Calculations on Pb2TiSnO6 (space group Fm-3m) with AM05 yield a formation enthalpy of -1.83 eV per atom.

With DFT-PBEsol, we obtain for NaCl-type AgCl (started as rocksalt) a calculated VBM–CBM gap of 0.72 eV. Experiment gives AgCl (Fm-3m) a band gap of 3.0 eV.